Calculated properties

1. lepidocrocite (HFeO2) (Cmcm), at 10 GPa: LAK (remark: not the ground state) maximum site-projected spin moment 4.198 Bohr magnetons [experiment: HFeO2 (Pnma) at ambient pressure: ordered moment = 3.64 μB (for Fe, 64.8 K, neutron powder diffraction)]
2. Nb3Mn2Al13 (Cmmm): GGA-PBE maximum site-projected spin moment 2.230 Bohr magnetons